Simulation summary

L12 Fe$_3$Ga / PET-OMat-S (machine-learned potential) / volume: 12 Å3/atom [experimental value: volume = 12.67 Å³/atom (diffraction)]
MgCdS2 (space group Cm) / GGA-PBEsol / volume: 24 Å3/atom